| crystal | symmetry | system | theory | remark | result | measured |
|---|---|---|---|---|---|---|
| chalcopyrite ZnSiP2 | I-42d | -0.8% biaxial strain in the (001) plane | LDA | doubtful | electron effective mass 0.34 m_0 | unstrained ZnSiP2 (I-42d): electron mass = 0.11 m_e (300 K, Hall effect) |
| MgLi2SiTe4 | I-42m, tetragonal | - | PBEsol | doubtful | hole effective mass m_h* harmonically averaged over directions 0.996 m_0 | - |
| Ca2TaCo4Si3 | P-4m2, tetragonal | keeping the Ca2TaIr4Si3 lattice | SevenNet-0 (machine-learned potential) | - | elastic modulus C44 30.92 GPa; ν (Hill average) 0.291; polycrystalline longitudinal sound velocity 4.173 km/s; aggregate shear-wave velocity V_S 2.264 km/s; Debye temperature derived from elastic moduli 288.3 K | - |
| Cd5OTe4 | I-4m2, tetragonal | - | SevenNet-0+D3(BJ) (machine-learned potential) | doubtful: it relaxed to a cell whose proportions differ from the given one's by over 8% | volume per atom 30.1 A^3/atom | - |
| CsLiGeF6 | P312, trigonal | - | PBEsol+D3 | - | bulk modulus K 34 GPa | - |
| MnCoF6 | R-3, rhombohedral | - | CHGNet 0.3.0 (machine-learned potential) | - | bulk modulus K 29 GPa | - |
| Ca4Ir2NiPtN4 | Fmmm | - | PET-OMat-S (machine-learned potential) | - | isotropic shear modulus μ (Hill approximation) 52.98 GPa; polycrystalline Young's modulus (Hill) 136.8 GPa; ν (Hill average) 0.291; polycrystalline longitudinal sound velocity 5.007 km/s; aggregate shear-wave velocity V_S 2.718 km/s; Debye temperature derived from elastic moduli 354.7 K | - |
| Hf4CrC2Te | P-6m2, hexagonal | - | r2SCAN | - | total magnetic moment per atom 0.38 μB per atom | - |
| La2AsBi | P4/mmm, tetragonal | keeping the Y2AsBi lattice | HSE06 | - | density of states within about 0.2 eV of the Fermi energy 0.075 states/eV per atom | - |
| C28H18N2O2 | P21/c, monoclinic | at p = 3 GPa | r2SCAN+D4 | - | computed E_gap 0.28 eV | C28H18N2O2 (P21/c): optical gap = 1.7 eV (film, UV-vis absorption edge) |
| Ru3Al4 | R-3m, rhombohedral | - | MS-PBEl | - | density of states within about 0.2 eV of the Fermi energy 0.415 states/eV per atom | - |
| Ba5Sr3Ca2Zn2 | I4mm, tetragonal | ordered I4mm structure with 53% unlike-atom pairs | r2SCAN+SOC | - | density of states within about 0.4 eV of the Fermi energy 1.236 states/eV per atom | - |
| CrFe5Al2 | I4/mmm, tetragonal | - | LDA | - | density of states within about 0.2 eV of the Fermi energy 0.986 states/eV per atom; spin polarization ratio near the Fermi energy 33.80 %; highest spin magnetic moment among all atomic sites 2.046 μB | - |
| Mn2AgSnTe4 | I-42m, tetragonal | - | HSE06 | - | total magnetic moment per atom 0.00 μB per atom | - |
| CuAl8 | I4/mmm | - | r2SCAN+rVV10 | - | computed E_gap 0.00 eV | - |
| ScCoCuSn | F-43m, cubic | - | PET-OMat-S (machine-learned potential) | - | lowest zone-center optical phonon frequency (negative if imaginary) 108.3 cm^-1 | - |